| Compound | Symmetry | Case | Theory | Remark | Result | experiment |
|---|---|---|---|---|---|---|
| calcite CaCO3 | - | - | BLYP | - | volume 13.0 Å³ per atom | volume = 12.20 Å³/atom (diffraction) |
| Z-phase TaCrN | P4/nmm | -1.5% biaxial strain in the (001) plane | PBEsol+DMFT | - | largest lasting moment of a d shell in the paramagnet 0.099 μB; largest instantaneous moment of a d shell 1.857 μB; mass enhancement of the quasiparticles 1.186 | - |
| CaO | - | at a pressure of 12 GPa | DFT (LDA) | - | volume 12.1 Å³ per atom | CaO (Fm-3m) at ambient pressure: volume = 13.92 Å³/atom (300 K, diffraction) |
| Ba3Sr3S2Se4 | C2 | - | PET-OMAD-S (machine-learned potential) | - | formation energy -2.07 eV per atom | - |
| 1T-VS2 | - | - | HSE06+D3(BJ) | without LO-TO splitting | highest zone-center phonon frequency 443 cm⁻¹ | highest zone-centre phonon = 390 cm⁻¹ (powder, 5 K, far-infrared absorption in a CsI pellet) |
| WVMo2S8 | P-6m2 | with the lattice vectors of WHfMo2S8 | HISS | - | net magnetic moment 0.09 μB per atom | - |
| ordered Ba0.5Sr0.5Pb2Te3 | C2/m | under uniaxial strain of -2.4% in the [010] direction | DFT-PBEsol | doubtful | mean electronic relative permittivity 15.94; long-wavelength refractive index (mean over directions) 3.992 | - |
| SnPbCl2I2 | P-1 | - | rVV10 | - | lattice constant a 6.314 Å; lattice constant b 9.009 Å; lattice constant c 9.302 Å; density 5.065 g/cm³; mean distance to the nearest neighbour 2.937 Å | - |
| NiCuSn | I4/mmm | on the lattice of AgCuSn | DFT-PBEsol | - | density of states within about 0.2 eV of the Fermi level 0.707 states/eV per atom | - |
| SrCu | R-3m | -3% uniaxial strain along [0001] | hybrid DFT (HSE06) | without LO-TO splitting | highest zone-center phonon frequency 158 cm⁻¹ | - |
| Pb2SnS2Te | P-3m1 | - | DFT (r2SCAN) | - | lowest optical phonon at the zone centre (negative if imaginary) -62.10 cm⁻¹ | - |
| In2GaP2As | C2 | - | DFT (r2SCAN) | - | volume 24.6 Å³ per atom | - |